Simulation summary

Within r2SCAN meta-GGA, Al1 Ga1 In2 P4 (Cm) is found to have a volume per atom of 22.9 A^3/atom.
Within DFT (PBE), As1 Ga1 In1 Sb1 (Pmm2) is found to have a volume per atom of 29.7 A^3/atom.
Al4 Co1 Ir2 Rh1 (P4/mmm) was studied in DFT (PBE), where its density equals 10.28 g/cm^3, its mean NN distance equals 2.555 Å, its cell parameter a equals 5.960 Å, its cell length c equals 2.976 Å and its mean distance between the iridium site and the 8 closest atoms equals 2.580 Å.
Within DFT (PBEsol), anatase TiO₂ (-1% biaxial strain parallel to (100)) is found to have an effective mass of electrons of 0.55 m0. Experimentally, unstrained TiO2 (anatase, I41/amd) has an electron mass of 1 m_e (approximate).
Within MACE-MPA-0 (machine-learned potential), an isolated sheet of Cl6 Co1 Cr1 (uniaxial Δa/a0 = +1%, with a the shortest lattice vector) is found to have a ΔE vs. the undeformed cell of 0.037 meV/atom and a uniaxial stress (tension positive) of 0.132 N/m.
ordered W₀.₅Mo₀.₅N (Cm) was studied in DFT (PBEsol), where its DOS within ~0.4 eV of EF equals 0.388 states/eV per atom.
Within SevenNet-l3i5 (machine-learned potential), MgAg (R-3m) (-1.5% biaxial strain in the (0001) plane) is found to have a volume per atom of 18.7 A^3/atom. When unstrained MgAg (Pm-3m) is measured, the volume is 18.16 Å³/atom (diffraction).
Au3 Ni1 Sn4 (P3̄m1) was studied in MACE-MPA-0 (machine-learned potential) (remark: without LO-TO splitting), where its highest Γ-point phonon frequency equals 208 cm-1.
Cu1 Sb2 Si1 (P4/mmm) (at 2 GPa) was studied in AM05, where its computed band gap Eg equals 0.00 eV.
Pd6GeSi5 (P4mm) was studied in SevenNet-l3i5 (machine-learned potential), where its bulk modulus B0 equals 132 GPa.
Sr2ZrTiO6 (I4/m) was studied in r2SCAN+rVV10, where its energy difference ΔE with respect to the P4/mmm phase equals -37.95 meV/atom.
Within GW (G₀W₀@PBE), Ag2CO3 (P21/m) (-2.4% uniaxial strain along [010], other dimensions held) is found to have a computed direct gap Eg,dir of 2.644 eV.